- dolomite-type barium titanium borate: DFT-r2SCAN formation energy E_f of the most favorable swap defect between two different elements 3.47 eV
- Sc4As3Te (space group Cmmm), (010) slab: DFT-r2SCAN surface energy 0.62 J/m^2
- Y3CoAl3 (space group C2/m): DFT-r2SCAN net spin moment 0.00 μB per atom
- Ruddlesden-Popper Sr2HfO4 (space group I4/mmm), spin-restricted: r2SCAN+rVV10 heat of formation -3.49 eV/atom
- Lu3Pd4 (space group R-3): r2SCAN+rVV10 bulk modulus 117 GPa
- Th2Al (space group I4/mcm), (101) slab: DFT-r2SCAN work function φ 3.14 eV
- spinel magnesium chromite: DFT-r2SCAN shear modulus G 75 GPa, modulus of elasticity 198 GPa
- Y2O2(O2) (space group C2/m): an estimate of Ce³⁺'s light (r2SCAN+U ΔSCF and a learned potential's force constants, scaled to measurement) predicted energy of the 5d–4f luminescence of Ce³⁺ 2.51 eV
- ZrWO4 (space group I41/amd): r2SCAN+U shear modulus G 143 GPa, modulus of elasticity 366 GPa
- FeSb3C8N8H20F24 (space group P1): HSE06+D3 heat of formation -1.15 eV/atom
- Pd4AlSi (space group Pnma): DFT-r2SCAN calculated energy gap 0.00 eV
- BaCeO3 (barium cerium oxide) (space group Pm-3m), (110) slab: r2SCAN+rVV10 (remark: may be polar) surface energy 2.48 J/m^2
- K2SrTa2O7 (space group I4/mmm): DD-r2SCANH with spin-orbit coupling calculated energy gap 4.79 eV; vs experiment: optical gap = 3.8 eV (roughly, at an unstated temperature, by diffuse reflectance, on a powder)
- MnNi2 (space group I41/amd), (116) surface: RPBE adsorption energy of atomic oxygen at the GGA-RPBE level -0.57 eV, CO adsorption energy (RPBE) -1.49 eV, DFT-RPBE adsorption energy of atomic oxygen minus that of CO 0.92 eV
- ilmenite-type NaNbO3 (space group R-3): DFT-HSE06 calculated direct gap E_g^dir 5.77 eV, calculated band-gap energy (incl. SOC) 5.75 eV, D_calc 4.22 g/cm3, decomposition energy ΔE_d (compound minus competing phases) -61 meV atom⁻¹; vs experiment: NaNbO3 (Pbcm): smallest direct gap = 4.45 eV (295 K, spectroscopic ellipsometry), band gap = 3.4 eV (approximate typical value); NaNbO3 (orthorhombic, Pbcm): density = 4.55 g/cm³
- Pd5Pt5Al2 (space group C2/m): DFT-r2SCAN net spin moment 0.00 μB per atom
- Ni2HfSb (space group P63/mmc), (20-23) slab, spin-restricted: DFT-r2SCAN surface energy 1.75 J/m^2
- RbK2TbV2O8 (space group P-3m1), (0001) slab: DFT-r2SCAN surface energy 0.40 J/m^2
- LiSi2N3 (space group Cmc21), (110) slab, atoms: as cut: G₀W₀@r2SCAN, with the vacuum from r2SCAN G0W0 ionization potential 6.83 eV, E_vac − E_CBM (G_0W_0) -0.60 eV
- Ti2Nb3B6 (space group Cmmm): DFT-r2SCAN heat of formation -0.92 eV/atom
- LaCoB (space group P4/nmm): DFT-r2SCAN bulk modulus 65 GPa
- TaNbO5 (space group Pnma): DFT-r2SCAN self-trapped hole level depth 1.95 eV, energy gain upon hole self-trapping 0.691 eV
- Sb3O2F5 (space group P2/c), (100) slab: r2SCAN+rVV10 surface energy 0.35 J/m^2
- Sr2SnO4 (distrontium stannate) (space group Cmce): DFT-r2SCAN D_calc 5.71 g/cm3, decomposition energy ΔE_d (compound minus competing phases) -10 meV atom⁻¹, cohesive energy E_c 5.24 eV/atom